Formula, Space group, Case, expt., Method, Remark, Result
Na2CuTaS4, I-42m, -, -, r²SCAN, -, volume 23.9 Å³/atom
AgBS2, I-42d, -, -, r²SCAN, -, enthalpy of formation -0.34 eV/atom
Sc2TiRuAl2, I4mm, -, -, r²SCAN, -, enthalpy of formation -0.56 eV/atom
Rb4ClBr3, Pm-3m, "uniaxial strain ∥ [110]: +2.4%, transverse dimensions constant", -, HSE, -, lowest optical-branch frequency at the BZ center (negative for an imaginary mode) 33.74 cm-1
SrAg3Ga2, P6/mmm, -, -, GGA-PBEsol, -, DOS near E_F (about ±0.2 eV) 0.493 states/eV per atom; unscreened plasma energy averaged over polarisation directions 5.282 eV; intraband plasma frequency ω_p (E ∥ ab) 4.482 eV; unscreened plasma frequency along c 6.596 eV; (ρλ)_avg over directions 13.71 10⁻¹⁶ Ω m²; product of resistivity and electron mean free path in the ab plane 15.69 10⁻¹⁶ Ω m²
Cu2ZnSiSSe3, Cm, -, -, HSE, -, lowest optical-branch frequency at the BZ center (negative for an imaginary mode) 68.56 cm-1
RbKS, F-43m, -, -, PET-OMat-S (machine-learned potential), -, volume 37.5 Å³/atom
LaAgIn3, I4mm, -, -, r²SCAN, -, bulk resistivity at room temperature 26.4 μΩ-cm
SrInSn, P63mc, -, -, r²SCAN, -, DOS near E_F (about ±0.2 eV) 0.495 states/eV per atom
In5Al2AsSb6, R3m, -, -, SOGGA, -, computed band gap E_g 0.00 eV
W4MoN5, P-6m2, -, -, GGA-PBEsol, -, lattice constant a 2.840 Å; unit-cell edge length c 14.37 Å; calculated density 14.91 g/cm^3; mean NN distance 2.168 Å
InAlO3, R32, -, -, PET-MAD-S 1.6+D3(BJ) (machine-learned potential), -, elastic constant C44 92.70 GPa; Hill-averaged Poisson ratio 0.295; polycrystalline longitudinal elastic wave velocity v_l 7.565 km s⁻¹; transverse elastic wave velocity in the polycrystal 4.078 km s⁻¹; elastic-constant Debye temperature T_D 619.9 K
CsH2SI, Pmma, -, -, HSE, doubtful: it relaxed to a cell whose proportions differ from the given one's by over 8%, volume 37.7 Å³/atom
Rh4Bi4Se3S, R3, "ε_[11-20] = -0.8%, uniaxial", -, GW (G0W0@PBEsol), -, computed band gap E_g 0.65 eV
Ca3Sn2PbTe6, C2/m, -, -, PET-OMat-S (machine-learned potential), -, transverse elastic wave velocity in the polycrystal 1.971 km s⁻¹; elastic-constant Debye temperature T_D 202.8 K
PtB3, P-6m2, -, -, GGA-PBEsol, -, computed band gap E_g 0.00 eV
Ti2Se, P63/mmc, -2.4% biaxial strain parallel to (0001), unstrained Ti2Se (Pnnm): volume = 16.46 Å³/atom (diffraction), SevenNet-l3i5 (machine-learned potential), -, volume 17.1 Å³/atom
Ta2WSi2, P4/mbm, -, -, r²SCAN, -, enthalpy of formation -0.45 eV/atom
Sr2Cu2CoO2S2, I4/mmm, -, -, GGA-PBEsol, -, lowest optical-branch frequency at the BZ center (negative for an imaginary mode) 72.04 cm-1
RuRh3, I4/mmm, -, -, GGA-PBEsol, -, compression modulus 309 GPa
Co2IrSi3, P4/mmm, using the Ru2IrSi3 cell parameters, -, GGA-PBEsol, -, net magnetic moment μ 0.04 μB per atom
In4SeS3, Cm, -1% biaxial strain parallel to (100), -, HSE06+D3(BJ), -, lowest optical-branch frequency at the BZ center (negative for an imaginary mode) 46.62 cm-1
Cd2HgZnSTe3, Amm2, -, -, Stillinger-Weber (force field), -, "Voigt–Reuss–Hill shear modulus 20.48 GPa; VRH Young's modulus 54.08 GPa; Γ-point frequency of the computational cell's topmost phonon branch 377.0 cm-1; E_mix (ref. Cd3ZnSTe3 and Hg3ZnSTe3, both Amm2) -3.894 meV per atom; Hill-averaged Poisson ratio 0.321; polycrystalline longitudinal elastic wave velocity v_l 3.507 km s⁻¹"
Ca3MgPSbI2, Pm, -, -, GGA-PBEsol, doubtful, static relative permittivity 13.0
La3In2Ga, P-3m1, "ε_[11-20] = +0.75%, uniaxial", -, HSE, without LO-TO splitting, maximum zone-center phonon frequency (no LO-TO splitting) 147 cm-1
LaAu2AgAl2, P-3m1, -, -, GGA-PBEsol, without LO-TO splitting, maximum zone-center phonon frequency (no LO-TO splitting) 271 cm-1
PtSe, P42/mmc, -, -, GGA-PBEsol, -, compression modulus 120 GPa
KNaLiAsS4, I-4, -, -, PET-MAD-S 1.6 (machine-learned potential), -, "Voigt–Reuss–Hill shear modulus 13.67 GPa; VRH Young's modulus 35.23 GPa; Γ-point frequency of the computational cell's topmost phonon branch 397.9 cm-1; E_mix (ref. KNa2AsS4 and KLi2AsS4, both I-42m) -9.051 meV per atom; Hill-averaged Poisson ratio 0.288; polycrystalline longitudinal elastic wave velocity v_l 4.406 km s⁻¹"
MgZrAuAg, F-43m, -, -, SevenNet-0 (machine-learned potential), -, Voigt–Reuss–Hill shear modulus 19.12 GPa; VRH Young's modulus 54.07 GPa; elastic constant C11 118.4 GPa; elastic constant C12 98.04 GPa; elastic constant C44 29.11 GPa; Hill-averaged Poisson ratio 0.414
CsK4CuO2Se, P4/mmm, "ε_[001] = -1.5%, uniaxial", -, HSE, -, computed band gap E_g 2.58 eV
BaMgIn3, I-4m2, -, -, WC, -, DOS near E_F (about ±0.2 eV) 0.339 states/eV per atom
La4SeS3Cl4, Pm, -, -, r²SCAN, -, average high-frequency dielectric constant 5.834; long-wavelength refractive index n_∞ averaged over polarisation directions 2.415